formula & space group & system & method & remark & result & experiment \\
\hline
CuAgAsO$_4$ & I$\bar{4}$ & +4.5% shear, axes [100] and [001] & r2SCAN meta-GGA & doubtful: two programs disagree under PBEsol & shortest O nearest-neighbour distance 1.698 Å & - \\
Sc$_2$MgCSb & P4/mmm & - & r2SCAN meta-GGA & - & E$_f$ -0.76 eV atom⁻¹ & - \\
YHBr$_2$ & P6$_3$/mmc & - & PET-OMAD-S+D3(BJ) (machine-learned potential) & without LO-TO splitting & highest-frequency Γ mode without LO–TO splitting 1162 cm^-1 & - \\
AlNiGe & F$\bar{4}$3m & at p = 4 GPa & r²SCAN+SOC & - & cell volume per atom 14.2 Å3/atom & - \\
ordered Mg$_{0.5}$Zn$_{0.5}$O & P4/nmm & superlattice with a 2 + 2 repeat & G0W0+BSE & - & refractive index n at 589 nm with electron-hole interaction 1.913 & - \\
NbW$_2$VSi$_4$ & Pmm2 & - & r2SCAN meta-GGA & - & calculated bandgap energy 0.00 eV & - \\
Ag3Al5 & Pmm2 & - & HSE06 hybrid DFT & - & calculated bandgap energy 0.00 eV & - \\
ordered Sn$_{0.125}$Si$_{0.875}$ & Amm2 & - & r2SCAN meta-GGA & - & G$_{VRH}$ 60.00 GPa; Young's modulus (Voigt–Reuss–Hill average) 146.2 GPa; Hill-averaged Poisson ratio 0.218; Vickers hardness predicted by an empirical model 9.061 GPa; polycrystalline longitudinal sound velocity 7.434 km/s & - \\
SrPbFeBiO6 & F-43m & - & OFR2 & not the ground state & mean density of states in a window of roughly ±0.2 eV centred on E$_F$ 0.215 states/eV per atom; spin polarization near E$_F$ -85.25 %; max. atomic spin moment m$_s$ 2.467 μB & - \\
MgCN$_2$ & R$\bar{3}$m & - & r2SCAN meta-GGA & - & a-axis length 3.255 Å; lattice parameter c 14.13 Å; density 2.473 g/cm^3; mean nearest-neighbour distance 1.467 Å; mean Mg–neighbor distance (6 nearest neighbors) 2.192 Å & a = 3.273, c = 14.128 Å (powder X-ray diffraction) \\
ordered Sn$_{0.5}$Ge$_{0.5}$O$_2$ & Pmmm & uniaxially strained by +1.5% along [100] & r²SCAN+rVV10 & - & calculated lowest direct bandgap 1.482 eV & - \\
purple plague (Al$_2$Au) & - & (001) in-plane biaxial strain of +2.4% & SevenNet-l3i5 (machine-learned potential) & - & frequency of the lowest Γ-point optical mode (negative values denote imaginary frequencies) 182.1 cm^-1 & - \\